First-principles data

Calculations on a neutral Se-on-I antisite in SbSeI [Pnma] (24-atom cell, from the pure elements) with r2SCAN+rVV10 (remark: doubtful: it includes the strain energy of another functional's geometry) yield a defect formation energy of 1.58 eV. Calculations on Ta2TiC3 [I4/mmm] with DFT (PBEsol) yield an energy of formation of -0.80 eV/atom. Calculations on FePdSi2(0 0 1) [P2_1, no. 4] (18.7 Å film) with optB86b-vdW (remark: doubtful: it includes the strain energy of another functional's geometry) yield a surface energy of 1.92 J/m2. With HSE06@PBE, we obtain for W2S3Se [Pm] a calculated smallest direct gap of 2.045 eV. Calculations on ordered Al0.25Ga0.75P [P-43m, no. 215] with PBE+D3(BJ) yield an energy of mixing from AlP and GaP in the F-43m structure of 2.327 meV/atom. Calculations on Fe5Co2Pd3 [P4/mmm, no. 123] with DFT (PBE) yield a lattice constant a of 2.738 Å, a lattice constant c of 17.27 Å, a density of 9.189 g/cm³, a mean distance to the nearest neighbour of 2.550 Å and a mean distance from Co to its 12 nearest neighbours of 2.552 Å. Calculations on NbW3S4Se4 [Cm, no. 8] with r2SCAN+D3(BJ) yield a lattice constant a of 11.35 Å, a lattice constant b of 6.567 Å, a lattice constant c of 6.527 Å, a density of 7.704 g/cm³, a mean distance to the nearest neighbour of 2.451 Å and a β of the conventional cell of 105.3 °. Calculations on InAl2As3(11-20) [P3m1, no. 156] (4.1 Å film) with DFT (PBE) (remark: doubtful: it includes the strain energy of another functional's geometry) yield a surface energy of 0.47 J/m2. Calculations on BaLa2Cl8(1 0 0) [C2/m, no. 12] (12.6 Å film) with PBE+D3(BJ) (remark: doubtful: it includes the strain energy of another functional's geometry) yield a surface energy of 0.41 J/m2. Calculations on N substituting for O (next to 3 Si) in SnSi3O8 [C2/m] (12.5% N) with DFT (PBE) yield a lattice constant a of 8.741 Å, a lattice constant b of 5.741 Å, a lattice constant c of 4.409 Å, a mean distance from the doped site to its 3 nearest neighbours of 1.912 Å and a change in volume per atom of 1.603 %. With DFT (PBEsol), we obtain for cubic zinc(II) selenide(1 1 0) (13.9 Å film) an electron affinity of 4.00 eV. In experiments on it, the electron affinity is 4.12 eV ((110) face, photoemission ionisation energy minus band gap). With WC, we obtain for ordered Cd0.75Zn0.25S0.25Se0.75(0 1 0) [Cm, no. 8] (6.2 Å film) a calculated smallest direct gap of 2.123 eV. Calculations on a Va_Si^× center (site 1 of 4) in Ge2Si [Pm, no. 6] (24-atom cell, Si-rich) with MS2 (remark: doubtful: it includes the strain energy of another functional's geometry) yield a defect formation energy of 2.96 eV. Calculations on Al2NP [R3m, no. 160] with r2SCAN meta-GGA (remark: doubtful: it includes the strain energy of another functional's geometry) yield an energy of formation of -0.83 eV/atom. Calculations on ordered Ge0.5Si0.5O2(0 1 0) [P2_1/c, no. 14] (4.4 Å film) with r2SCAN+D3(BJ)-ATM yield an ionization energy of 9.08 eV. With DFT (PBE), we obtain for a (100) film of Ni2GeSi (about 9 Å thick) a work function of 4.45 eV. With PET-MAD-S 1.6 (machine-learned potential), we obtain for ordered Mg0.25Cd0.25Zn0.5Se [Pm, no. 6] an energy of mixing from CdZnSe2 and MgZnSe2 in the P3m1 structure of -0.016 meV/atom. With rVV10, we obtain for an As_Te center (site 2 of 3) in ordered BiSbSe1.5Te1.5 [R3m, no. 160] (1 in 12) a calculated gap between filled and empty levels of 0.000 eV. Calculations on wurtzite aluminium phosphide(10-10) (16.7 Å film) with DFT (PBE) yield an electron affinity of 3.85 eV. With r2SCAN+rVV10, we obtain for LiSc [P4/mmm, no. 123] (remark: doubtful: it includes the strain energy of another functional's geometry) an energy of formation of 0.28 eV/atom. With DFT (PBE), we obtain for ordered Hf0.5Ti0.5GeO4 [C222, no. 21] a mean electronic relative permittivity of 4.748. With optB88-vdW, we obtain for a two-dimensional (2D) nanosheet of 4Ha-niobium diselenide (1 layer) a work function of 5.74 eV. Experiment gives NbSe2 (P63/mmc) a work function of 5.9 eV. With DFT (PBEsol), we obtain for a S_N center (next to 3 In and 3 Sc) in YScInN3 [P-3m1, no. 164] (1 in 18) a lattice constant a of 3.345 Å, a lattice constant c of 16.11 Å, a mean distance from the doped site to its 6 nearest neighbours of 2.541 Å and a change in volume per atom of 2.741 %. Calculations on a neutral C vacancy (4-fold site) in Ga4C [R-3m] (30-atom cell) with DFT (PBE) yield a largest shift of a host atom of 1.364 Å.